DFT results

Zr2Ni2ZnGe (Amm2), -1% strain applied along the [010] axis by PBE => net magnetization 0.1 μB/atom
CdSO4 (anhydrous cadmium sulfate) (I-4) by PBEsol => cell volume per atom 18 Å³/atom [experiment: CdSO4 (Pmn21): volume = 12.12 Å³/atom (diffraction)]
ordered Hf0.75Zr0.25O2 (P-4m2) by HSE06@PBE => computed electronic band gap 6.4 eV
Y2Sc2InN5 (R3m) by LAK (remark: doubtful: it includes the strain energy of another functional's geometry) => formation energy from the elements -1.5 eV/atom
Pd (palladium), (001)-plane biaxial strain: +2% by MEAM (force field) => cell volume per atom 15 Å³/atom [experiment: unstrained Pd (Fm-3m): volume = 14.71 Å³/atom (diffraction)]
RuMoN2 (P-3m1) by MACE-MPA-0 (machine-learned potential) => C44 103.1 GPa
BiSbTe3 (Pmc2_1) by PBE+D3 (remark: doubtful: it includes the strain energy of another functional's geometry) => formation energy from the elements -0.1 eV/atom
Hf2CoNi3Si4 (C222) by PBEsol => cell volume per atom 13 Å³/atom
BaSrZr2O6 (Fm-3m) by HSE06@PBE => computed minimum vertical band gap 5.198 eV
Cu4Al3GaO8 (P-3m1) by PBEsol => electron effective mass m* 0.71 m_0
TiNbSi2 (Pmmm) by PW91 => DOS within ~0.2 eV of EF 0.583 states/eV per atom, average Fermi velocity 4.796 10⁵ m/s
SnSiO4 (P21), +1.5% uniaxial strain along [001] by PBEsol+D3(BJ) => computed electronic band gap 3.1 eV
Au3Ag4In5 (Cm) by optB88-vdW => DOS within ~0.4 eV of EF 0.310 states/eV per atom
cubic Na3SbSe4 (I-43m) by r2SCAN => formation energy from the elements -0.9 eV/atom
SnGe3S4 (Pm) by rev-vdW-DF2 => formation energy from the elements -0.4 eV/atom
SnPt2Sb2Te6 (R3m) by rev-vdW-DF2 => formation energy from the elements -0.1 eV/atom
BaSi6N8 (Imm2), sheared by +5.4% between the [001] and [010] axes by HSE06@PBE => computed electronic band gap 4.6 eV
Sc2InN3 (Immm), -3.6% uniaxial strain along [100], other dimensions held by AM05 => directional harmonic mean hole mass ⟨1/mh*⟩⁻¹ 0.544 m_0
TeSe (P4/mmm), ε = -2.25% along [110], all other strain components zero by LDA (VWN) => DOS within ~0.2 eV of EF 0.521 states/eV per atom, average Fermi velocity 14.37 10⁵ m/s
CdZnSnO4 (Imma) by HSE06@PBE => computed electronic band gap 2.1 eV
VFeCoGe (F-43m), -2.25% strain applied along the [111] axis by LDA => computed electronic band gap 0.0 eV
Ag2H6SeSO10 (P1), same cell size and shape as Na2H6SeSO10 by PBEsol => wavenumber of the lowest-lying optical phonon at the Brillouin zone centre (negative if imaginary) 45.18 cm⁻¹, ε∞ (isotropic average) 3.016, mean long-wavelength refractive index 1.737
Sn2AsI (R-3m), at 6 GPa by PET-OMat-S (machine-learned potential) => cell volume per atom 28 Å³/atom
ScZnAlO4 (R3m), (0001) in-plane biaxial strain of -3.6%, no out-of-plane cell relaxation by PET-OMat-S (machine-learned potential) => strain energy Es 38.65 meV atom⁻¹, mean in-plane stress σ∥ (positive = tensile) -16.79 GPa
LiSc (Pm-3m) by PBEsol => C44 30.82 GPa, ν (Hill average) 0.271, longitudinal wave velocity of the polycrystalline aggregate 5.578 km/s, transverse elastic wave velocity in the polycrystal 3.126 km/s, Debye temperature (elastic) 378.3 K
fcc Sb (Fm-3m) by PBE (remark: doubtful) => average Fermi velocity 13.38 10⁵ m/s
Sc3GaC (Pm-3m) by PBE => cell volume per atom 18 Å³/atom
brownmillerite Sr2In2O5 by PBEsol (remark: doubtful) => directional harmonic mean hole mass ⟨1/mh*⟩⁻¹ 0.749 m_0
MgCd2ZnS4 (Pmmm) by PBE (remark: doubtful: the gap is so narrow that the bands may be inverted) => directional harmonic mean hole mass ⟨1/mh*⟩⁻¹ 0.392 m_0
Si2CN4 (Aea2), (001)-plane biaxial strain: +2% by GFN1-xTB (tight binding) => computed minimum vertical band gap 3.876 eV
ordered Ga0.5Al0.5Bi (P3m1) by PBEsol+D3(BJ) (remark: doubtful) => DOS within ~0.2 eV of EF 0.034 states/eV per atom
KCuI3 (P63/mmc) by SevenNet-l3i5 (machine-learned potential) => formation energy from the elements -0.7 eV/atom